Calculated properties

α-quartz SiO2; PBEsol; lowest zone-center optical phonon frequency (negative if imaginary) 121.5 1/cm
AlB2-type NbB2 [#191], -2% uniaxial strain along [0001]; r²SCAN; lowest zone-center optical phonon frequency (negative if imaginary) 432.9 1/cm
cubic Laves phase Ir2Y, -1% biaxial strain in the (001) plane; MACE-MPA-0 (machine-learned potential); lowest zone-center optical phonon frequency (negative if imaginary) 76.86 1/cm
orthorhombic hafnium tungsten titanium oxide HfWTi2O8 [#47]; PET-OMat-S (machine-learned potential); lowest zone-center optical phonon frequency (negative if imaginary) -352.4 1/cm
Ge2PBr, free-standing 2D crystal; LDA; lowest zone-center optical phonon frequency (negative if imaginary) 39.46 1/cm
K3Na3Li6As4 [Cm]; PET-OMat-S (machine-learned potential); lowest zone-center optical phonon frequency (negative if imaginary) 37.89 1/cm
trigonal CSi3 [#156]; CHGNet 0.3.0 (machine-learned potential); lowest zone-center optical phonon frequency (negative if imaginary) 137.6 1/cm
8H-ZnS [P63mc], +4.5% uniaxial strain along [0001]; PBE; lowest zone-center optical phonon frequency (negative if imaginary) 32.98 1/cm; mean electronic dielectric constant ε_∞ 5.999; orientationally averaged refractive index in the long-wavelength limit 2.449; vs measured: unstrained ZnS (phase not stated): electronic permittivity = 5.13 (square of refractive index), refractive index = 2.36 (at 600 nm)
orthorhombic Ca2AgPb intermetallic [#38]; PBE; lowest zone-center optical phonon frequency (negative if imaginary) 56.96 1/cm
rhombohedral Sr2Hg4TlIn intermetallic [#166]; PBE; lowest zone-center optical phonon frequency (negative if imaginary) 27.82 1/cm
tetragonal barium calcium titanium oxide BaCaTiO4 [#107]; PBEsol; lowest zone-center optical phonon frequency (negative if imaginary) -100.8 1/cm; mean electronic dielectric constant ε_∞ 5.238; orientationally averaged refractive index in the long-wavelength limit 2.289; signed birefringence (n_ε − n_ω) -0.046
tetragonal barium strontium hafnium oxide BaSrHf2O6 [#123]; PBEsol (remark: doubtful); lowest zone-center optical phonon frequency (negative if imaginary) -88.55 1/cm
tetragonal YAg2 intermetallic [#139], +0.75% shear strain between [110] and [001]; MACE-MPA-0 (machine-learned potential); lowest zone-center optical phonon frequency (negative if imaginary) 95.46 1/cm
cubic Li5PO [#216]; MACE-MPA-0 (machine-learned potential); lowest zone-center optical phonon frequency (negative if imaginary) -215.9 1/cm
Mg3HgF8 [Pmmm]; SevenNet-l3i5+D3(BJ) (machine-learned potential); lowest zone-center optical phonon frequency (negative if imaginary) -60.87 1/cm
trigonal AlInBN3 [#156]; r2SCAN+rVV10; lowest zone-center optical phonon frequency (negative if imaginary) 100.4 1/cm
tetragonal lanthanum niobium oxide LaNbO4 [#115]; SevenNet-0 (machine-learned potential); lowest zone-center optical phonon frequency (negative if imaginary) -186.3 1/cm
Fe4Co3Ni [P4/mmm]; EAM (force field); lowest zone-center optical phonon frequency (negative if imaginary) 78.08 1/cm
trigonal zirconium niobium carbide Zr3Nb3C4 [#156]; MACE-MPA-0 (machine-learned potential); lowest zone-center optical phonon frequency (negative if imaginary) -69.38 1/cm
tetragonal AgCuIn4 intermetallic [#97], +3% uniaxial strain along [001]; PBEsol; lowest zone-center optical phonon frequency (negative if imaginary) 62.72 1/cm
trigonal scandium indium aluminum nitride ScInAl2N4 [#156]; PBEsol; lowest zone-center optical phonon frequency (negative if imaginary) 74.71 1/cm; mean electronic dielectric constant ε_∞ 5.966; orientationally averaged refractive index in the long-wavelength limit 2.442
trigonal Al5GaP3As3 [#156]; GFN1-xTB (tight binding); lowest zone-center optical phonon frequency (negative if imaginary) 38.33 1/cm
CuAu-ordered AlGaN2 [#115], +3% shear strain between [110] and [001]; PBEsol; lowest zone-center optical phonon frequency (negative if imaginary) 251.2 1/cm; mean electronic dielectric constant ε_∞ 5.196; vs measured: Al0.5Ga0.5N (alloy, P63mc): electronic permittivity = 4.4 (film, in the basal plane, infrared ellipsometry)
trigonal MgBaNa2P2O8 [#147], -2.25% biaxial strain in the (0001) plane; PBE; lowest zone-center optical phonon frequency (negative if imaginary) 91.71 1/cm; mean electronic dielectric constant ε_∞ 2.802; orientationally averaged refractive index in the long-wavelength limit 1.674; signed birefringence (n_ε − n_ω) 0.000
B1 InN, -2.25% biaxial strain in the (001) plane; MACE-MPA-0 (machine-learned potential); lowest zone-center optical phonon frequency (negative if imaginary) 67.00 1/cm
ZrTiO4 [Cmmm], +1.6% biaxial strain in the (100) plane, other dimensions held; PET-OMAD-S (machine-learned potential); lowest zone-center optical phonon frequency (negative if imaginary) -237.9 1/cm
antifluorite Mg2Ge [Fm-3m]; AM05; lowest zone-center optical phonon frequency (negative if imaginary) 216.9 1/cm
hexagonal Ge3As4 [#176]; PET-MAD-S 1.6 (machine-learned potential); lowest zone-center optical phonon frequency (negative if imaginary) -74.49 1/cm
cubic Ti2CaGeO6 [#225], at 3 GPa; CHGNet 0.3.0 (machine-learned potential); lowest zone-center optical phonon frequency (negative if imaginary) -328.1 1/cm
rhombohedral Zn2Hg3Se2Te3 [#160]; PET-OMAD-S (machine-learned potential); lowest zone-center optical phonon frequency (negative if imaginary) 15.19 1/cm
cooperite (PtS), -0.75% biaxial strain in the (001) plane; PBEsol; lowest zone-center optical phonon frequency (negative if imaginary) 107.6 1/cm
tetragonal Sn2GePb [#115]; r²SCAN; lowest zone-center optical phonon frequency (negative if imaginary) 27.27 1/cm